Calculated properties

Task: estimate the AM05 result for Sr2CaWO6 (P21/c, #14).
Answer: cell length a 5.738 Å, lattice parameter b 5.875 Å, lattice parameter c 9.998 Å and β 125.23 degrees
Measurements on it find a = 5.77, b = 5.854 Å (powder X-ray diffraction, on the paper's own axes).